Calculated properties

DFT (PBE) gives the (11-20) surface of HfZrN2 in P-6m2 (7.9 Å film) a density of states within about 0.2 eV of the Fermi level of 0.521 states/eV per atom. PW91 predicts that Be2Li in No. 227 has a density of states within about 0.4 eV of the Fermi level of 0.248 states/eV per atom. DFT (PBE) gives a nanosheet of MoSe4Ta (remark: doubtful) a density of states within about 0.4 eV of the Fermi level of 0.515 states/eV per atom. DFT (PBE) gives the (11-20) surface of CdZnNBr in R3m (3.5 Å film) a surface energy of 0.2 J/m². DFT (PBEsol) predicts that HfSi2Ti in No. 31 has a lattice constant a of 3.693 Å, a lattice constant b of 6.652 Å, a lattice constant c of 5.106 Å, a density of 7.480 g/cm³, a mean distance to the nearest neighbour of 2.517 Å and a shortest distance between two atoms of 2.424 Å. DFT (PBE) predicts that the (100) surface of Ni2AlBi in Pmn21 (7.9 Å film) has a calculated band gap of 0.0 eV. DFT (PBE) predicts that the (11-20) facet of CdSe2Zn in No. 156 (8.1-Å-thick slab) has a calculated smallest direct gap of 2.145 eV. In the lab, bulk CdSe2Zn (alloy, F-43m) shows a band gap of 2.1 eV (experimental value quoted from Adachi's 2009 compilation). hybrid DFT (HSE06) predicts that cubic barium titanate has a calculated band gap of 3.1 eV. Measurements on it find a band gap of 3.41 eV (thermal gap from high-temperature equilibrium conductivity (above 600 C), conductivity minimum vs PO2). WC gives B2 CoFe a net magnetic moment of 2.2 μB per atom. When CoFe (Pm-3m) is measured, the net moment is 2.42 μB/atom (at room temperature, by vibrating sample magnetometry, on an annealed powder). DFT (PBEsol) gives a V_{Si}⁰ center (site 5 of 5) in Si5Sn in No. 164 (silicon-rich, 36 atoms/cell) a formation energy of 0.8 eV. PET-OMAD-S (machine-learned potential) gives a V_{Mo}⁰ center in MoSe2Te2W in No. 156 (relative to the pure elements, supercell of 24 atoms) (remark: doubtful: it includes the strain energy of another functional's geometry) a formation energy of 3.3 eV. DFT (r2SCAN) gives the (10-10) facet of hexagonal GePd2 (17.4-Å-thick slab) a density of states within about 0.2 eV of the Fermi level of 0.252 states/eV per atom.